DFT results

| crystal | space group | method | atomic volume [Å^3/atom] | experiment |
|---|---|---|---|---|
| LaNp4O12 | C2/m | r²SCAN | 17.2 | - |
| Au6In2Sn | C2/m | r²SCAN | 20.0 | - |
| HfZrCuSi4 | Cmcm | r²SCAN | 15.7 | - |
| MnTiMoO6 | P42nm | r2SCAN+U | 10.6 | - |
| Mg3Ag2Au2 | C2/m | r²SCAN | 17.7 | - |
| In15SnBi4 | P4/mmm | r2SCAN+rVV10 | 27.3 | - |
| Tl5Al3Se8 | P-42m | r2SCAN+rVV10 | 26.6 | - |
| Co3RuAl4 | P4/mmm | r²SCAN | 11.9 | - |
| ZrMoFe | Amm2 | r²SCAN | 16.6 | - |
| Ti10Si3As3 | P-62m | r²SCAN | 15.5 | - |
| SrAg2Au3 | Cmcm | r²SCAN | 22.7 | - |
| Na4Sn4(C2O4)3F6 | P-1 | r²SCAN | 13.8 | volume 13.95 Å³/atom (293 K, diffraction) |
| La5Cu2Au5 | C2/m | r²SCAN | 25.1 | - |
| Y3Mg4 | P63/m | r²SCAN | 27.4 | - |
| Cu3Sn | Cmcm | r²SCAN | 14.0 | volume 14.28 Å³/atom (293 K, diffraction) |
| VCo2Pt2 | Cmcm | r²SCAN | 13.2 | - |